SCAN predicts that monoclinic ScGa2AlO6 (Cm) has a m_e* of 0.36 m₀.
DFT-PBEsol predicts that orthorhombic Fe2TaNbO8 (Imm2) (remark: not the ground state; doubtful: the gap is so narrow that the bands may be inverted) has a hole effective mass (harmonic mean over directions) of 2.274 m₀.
PET-OMat-S (machine-learned potential) gives wolframite NiWO4 (-1% biaxial strain in the (100) plane) a volume per atom of 11.1 Å^3/atom. In the lab, unstrained NiWO4 (P2/c) shows a volume of 10.65 Å³/atom (diffraction).
DFT-r2SCAN predicts that L12 Pt3Ga has a formation energy per atom of -0.46 eV/atom. In the lab, it shows a formation enthalpy of -165 kJ/mol, or -0.428 eV/atom (powder, direct synthesis calorimetry at 1373 K).
PET-MAD-S 1.6 (machine-learned potential) gives NiAs-type SnCu (remark: without LO-TO splitting) a top zone-centre optical mode of 224 cm^-1.
DFT (LDA) gives tetragonal WRu (P4/mmm) a minimum optical phonon frequency ω_min at the Γ point (imaginary modes negative) of 149.9 cm^-1.
DFT-PBEsol predicts that IrPb (P6/mmm) has an electronic density of states near the Fermi level (within about 0.2 eV) of 0.377 states/eV per atom.
PBE+D3(BJ) predicts that an atomically thin sheet of BSb (+1.2% biaxial strain in its plane) has an ionization energy of 4.55 eV.
DFT-PBE gives Sr3Co6Ge4P2 (Immm) a formation energy per atom of -0.57 eV/atom.
RPBE gives an atomically thin sheet of PtZrTiS6 (+0.75% biaxial strain in its plane) a computed E_g of 0.96 eV.
DFT-r2SCAN predicts that rhombohedral In2AlBZrO6 (R3m) (remark: doubtful) has a hole effective mass (harmonic mean over directions) of 1.971 m₀.
DFT-r2SCAN predicts that CrFeBi2 (P-3m1) (remark: doubtful: it includes the strain energy of another functional's geometry) has a formation energy per atom of 0.34 eV/atom.
DFT-PBEsol predicts that trigonal Cd5HgS6 (P3m1) (on the lattice of Cd5HgSe6) has a computed E_g of 0.38 eV.
HSE03 predicts that wurtzite AlN (P6_3mc) (+1.5% biaxial strain in the (0001) plane) has a computed smallest direct gap of 4.969 eV. Measurements on unstrained AlN (adamantine, P63mc) find a band gap of 6.2 eV (300 K).
DFT-PBE predicts that rhombohedral ordered AlP0.5As0.5 (R3m) (-1.5% biaxial strain in the (0001) plane) has a unit cell dimension a of 3.912 Å, a lattice parameter c of 19.61 Å, a density ρ of 3.064 g/cc, an average nearest-neighbour interatomic distance of 2.397 Å, a shortest As nearest-neighbour distance of 2.431 Å and a maximum distance from As to its first-shell neighbors of 2.474 Å.
DFT-PBE gives tetragonal LuSi2TaO8 (I-4) (-1.2% biaxial strain in the (001) plane) a unit cell dimension a of 4.686 Å, a lattice parameter c of 10.72 Å, a density ρ of 7.617 g/cc, an average nearest-neighbour interatomic distance of 1.735 Å, a shortest O nearest-neighbour distance of 1.657 Å and a maximum distance from O to its first-shell neighbors of 1.662 Å.
mBJ predicts that cubic CsLiNiF6 (F-43m) (remark: doubtful) has a hole effective mass (harmonic mean over directions) of 3.760 m₀.
DFT-r2SCAN predicts that tetragonal Ge2BC2 (I4/mmm) has a volume per atom of 12.3 Å^3/atom.
DFT-PBE predicts that monoclinic Cd4Zn4STe7 (Cm) (-1% biaxial strain in the (100) plane) has a volume per atom of 31.1 Å^3/atom.
DFT-PBEsol predicts that orthorhombic Ag3Cu3Sn2 (Pmm2) (-1% biaxial strain in the (001) plane) has an elastic strain energy of 1.226 meV atom⁻¹ and a ⟨σ_∥⟩ (tension positive) of -1.127 GPa.
revPBE predicts that an atomically thin sheet of BiInSeTe2 has a computed E_g of 0.80 eV.
DFT (LDA) predicts that orthorhombic W3Zr5Si6Ge2 (Pmm2) (remark: doubtful: it includes the strain energy of another functional's geometry) has a formation energy per atom of -0.32 eV/atom.
DFT-PBE predicts that monoclinic YPd3N2I2 (Cc) (-3% biaxial strain in the (001) plane) has a unit cell dimension a of 10.77 Å, a b of 11.21 Å, a lattice parameter c of 6.018 Å, a density ρ of 6.411 g/cc, an average nearest-neighbour interatomic distance of 2.198 Å and a shortest Y nearest-neighbour distance of 2.236 Å.
DFT-PBEsol predicts that orthorhombic TaWRe (Amm2) has a volume per atom of 15.9 Å^3/atom.